We ran HSE06@PBE on tetragonal SnGe<sub>2</sub>Te<sub>3</sub> (space group I4/mmm) (remark: doubtful: the step to a band edge, which was taken from another method's bands, may not hold here) and found that its calculated smallest direct gap is 0.478 eV.
When tetragonal Ti<sub>2</sub>ZrHfO<sub>8</sub> (space group I-4m2) is calculated with GGA-PBE, the calculated smallest direct gap is 3.485 eV.
When orthorhombic TiPbO<sub>3</sub> (space group Amm2) (-0.75% biaxial strain in the (001) plane) is calculated with GGA-PBEsol, the calculated smallest direct gap is 2.527 eV.
When triclinic Mo<sub>4</sub>SrBa<sub>3</sub>O<sub>16</sub> (space group P1) (+1.5% biaxial strain in the (010) plane, other dimensions held) is calculated with AM05, the calculated smallest direct gap is 3.898 eV.
We ran r2SCAN meta-GGA on hexagonal La<sub>2</sub>O<sub>3</sub> (space group P-3m1) (+1% uniaxial strain along [0001]) and found that its calculated smallest direct gap is 4.401 eV. In the lab, La2O3 (C-form, Ia-3) shows an optical gap of 5.6 eV (film, onset of strong absorption, UV absorption edge).
When InGa5N6 (space group Cm) (+1% uniaxial strain along [001]) is calculated with HSE06@PBE, the calculated smallest direct gap is 2.309 eV.
When an isolated sheet of As<sub>2</sub>Se<sub>3</sub> (+2.4% uniaxial strain along a shortest lattice vector) is calculated with WC, the calculated smallest direct gap is 0.755 eV.
When rhombohedral Zn<sub>2</sub>Mg<sub>5</sub>O<sub>7</sub> (space group R-3m) (+3% uniaxial strain along [11-20]) is calculated with GGA-PBEsol, the calculated smallest direct gap is 2.844 eV.
When hexagonal BaBPF<sub>10</sub> (space group P-62m) is calculated with PBE0@PBE, the calculated smallest direct gap is 10.43 eV.
When Si3Ge3N8 (space group Pm) (+0.75% biaxial strain in the (010) plane) is calculated with GGA-PBEsol, the calculated smallest direct gap is 3.052 eV.
When lonsdaleite (C) (space group P6<sub>3</sub>/mmc) is calculated with GW (G0W0@PBE), the calculated smallest direct gap is 6.671 eV. When C (diamond, Fd-3m) is measured, the smallest direct gap is 7.2 eV (298 K).
When SiO2 (space group Pna21) is calculated with GGA-PBEsol, the calculated smallest direct gap is 5.685 eV. When SiO2 (P42/mnm) is measured, the optical gap is 8.75 eV (single crystal, 290 K, optical absorption threshold).